Simulation summary

AgPt₅S₈ (F4̄3m, No. 216) was studied in DFT-r2SCAN, where its atomic volume equals 18.6 A^3/atom.

V_Se (q = 0) in Ba₂SmInSe₅ (Cmc2₁, No. 36) (Se-rich) was studied in r²SCAN+rVV10, where its defect formation energy equals 2.09 eV.

NiSbS₃ (C2/m, No. 12) was studied in DFT-r2SCAN, where its atomic volume equals 20.6 A^3/atom.

A (213̄0) slab of BaMo₃Te₃ (P6₃/m, No. 176) was studied in r²SCAN+rVV10 (remark: perhaps lowered by a distortion), where its surface energy γ equals 0.57 J/m².

Within HSE06 with spin-orbit coupling where it matters, at 300 K, Ti₃GeO₈ (Immm, No. 71) is found to have an electron density-of-states effective mass (HSE06) of 1.41 mₑ.

Within r²SCAN+rVV10, Bi₃In₃Se₈ (R3̄m, No. 166) is found to have an atomic volume of 29.9 A^3/atom.

The (10-12) surface of NaTlNiF6 (P-31c) was studied in DFT-r2SCAN, where its surface energy γ equals 0.47 J/m².

Experimentally, ZnTe (F-43m) has a band gap of 2.3 eV (300 K). Within G0W0 with spin-orbit coupling, zinc telluride (P6₂22, No. 180) is found to have a calculated E_gap of 1.43 eV.

A (010) slab of Ti₄Mo₂Si₅ (Ibam, No. 72) (slab: large) was studied in RPBE, where its DFT (RPBE) adsorption energy for H* equals -0.66 eV.

Within DFT-r2SCAN, Sc₂MgC (R3̄m, No. 166) is found to have a net spin moment of 0.00 μB per atom.

Within the study of a defect (r²SCAN, against HSE06's band edges), interstitial Sb in pyrochlore Sc2Si2O7 (Fd-3m) is found to have a defect formation enthalpy at mid-gap EF under the growth conditions most favourable to the defect of 10.20 eV and a midgap interstitial formation energy E_form relative to the elemental phase of 10.20 eV.

Measurements on Mn3GaC (Pm-3m) find a volume of 11.83 Å³/atom (diffraction). Within DFT-r2SCAN, Mn₃GaC (Pm3̄m, No. 221) is found to have an atomic volume of 12.6 A^3/atom.

Th_Lu in Lu₃TaO₇ (C222₁, No. 20) was studied in the study of a defect in HSE06 (with r²SCAN's lattice and size correction), where its donor level below the CBM (HSE06) equals 1.15 eV, its HSE06 defect acceptor level above the VBM equals 3.97 eV and its deepest defect energy level above the VBM or below the CBM, whichever is closer (DFT-HSE06) equals 1.15 eV.

A (101̄0) slab of Zr₄AlSnC₂ (P6̄m2, No. 187) was studied in DFT-r2SCAN, where its surface energy γ equals 1.68 J/m².

A (110) slab of Na₂Nd₂PtO₆ (C2, No. 5) was studied in DFT-r2SCAN (remark: may be polar), where its surface energy γ equals 1.35 J/m².

Within DFT-r2SCAN, a dilute La solute in Zr8N5 (P-4m2) is found to have a dilute heat of solution of La of 1.45 eV, an enthalpy of dissolution per La atom at saturation of 1.45 eV and a misfit volume of La of 10.3 Å³.

cotunnite-type calcium fluoride was studied in DFT-r2SCAN, where its net spin moment equals 0.00 μB per atom.

Within r²SCAN+rVV10, ordered Hg₀.₇₅Zn₀.₂₅S (P4̄3m, No. 215) is found to have a formation energy from the elements of -0.38 eV/atom.

Within an independent-particle absorption spectrum (r²SCAN+rVV10, shifted to HSE06's gap), BiCrSb₁₄Te₂₄ (Cm, No. 8) (gap: HSE06, wavelength: 589, thickness: 500) is found to have a calculated absorption onset relative to the band gap of 0.27 eV, a n at 589 nm of 5.90 and a refractive-index anisotropy at 589 nm of 1.721.

Experiment gives AgAlS2 (I-42d) a band gap of 3.13 eV (chalcopyrite) and a density of 3.94 g/cm³ (chalcopyrite). chalcopyrite silver aluminum sulfide (I4̄2d, No. 122) was studied in HSE06+D3, where its calculated minimum vertical gap between the valence and conduction bands equals 3.29 eV, its bandgap calculated with spin–orbit coupling (SOC) equals 3.28 eV, its theoretical density equals 4.03 g/cm^3 and its decomposition energy (negative if stable) equals -47 meV per atom.

chalcopyrite cadmium silicon arsenide (I4̄2d, No. 122) was studied in DFT-HSE06, where its atomic volume equals 24.0 A^3/atom.

Within DFT-PBEsol, CuNb₂CS₂ (P3m1, No. 156) is found to have a net spin moment of 0.00 μB per atom.

Within DFT-PBEsol, A15 Nb₃Si is found to have a formation energy from the elements of -0.41 eV/atom.

ZrFe5Si3 (Pnma) was studied in DFT-r2SCAN, where its net spin moment equals 0.36 μB per atom.

Tl₂PbO₄ (Fd3̄m, No. 227) was studied in DFT-HSE06, where its calculated E_gap equals 2.20 eV.

Ti₄NiSi₄ (Pnma, No. 62) was studied in DFT-r2SCAN, where its atomic volume equals 14.3 A^3/atom.

The (21-31) surface of Gd2Mn3Cu9P7 (P-6) was studied in RPBE, where its DFT (RPBE) adsorption energy for H* equals -0.42 eV, its DFT (RPBE) adsorption energy for S* equals -1.63 eV and its RPBE adsorption energy difference E_ads(H) − E_ads(S) equals 1.21 eV.

Within r²SCAN+rVV10, V_Ge (q = 0) in CuGeAsTe (R3m, No. 160) is found to have a vacancy-induced change in total magnetic moment of 0.00 μ_B.

A (101) slab of KNF₅ (P1̄, No. 2) was studied in DFT-r2SCAN (remark: perhaps lowered by a distortion), where its surface energy γ equals 0.26 J/m².

Within DFT-r2SCAN, LaCuO₃ (R3̄c, No. 167) is found to have a formation energy from the elements of -2.27 eV/atom.

NdAuAl (Pnma) was studied in DFT-r2SCAN, where its theoretical density equals 9.18 g/cm^3, its decomposition energy (negative if stable) equals -16 meV per atom and its Fermi-level density of states equals 0.71 per eV per atom.

A (100) slab of Sc₆Mg₂C (Fm3̄m, No. 225) was studied in DFT-PBEsol, where its surface energy γ equals 1.23 J/m².